First-principles data

Crystal; Space group; Theory; Result; experiment
CdVO3; Pnma; DFT (r2SCAN); V/N 13.4 Å³/atom; volume = 13.39 Å³/atom (diffraction)
Rb2LiVS4; Fddd; r²SCAN+rVV10; V/N 27.1 Å³/atom; volume = 27.53 Å³/atom (diffraction)
LaFeGe2O7; P21/c, monoclinic; r²SCAN+U; net magnetic moment μ 0.00 μB/atom; -
ScCo2Si2; I4/mmm; DFT (r2SCAN); ΔE_f -0.72 eV per atom; -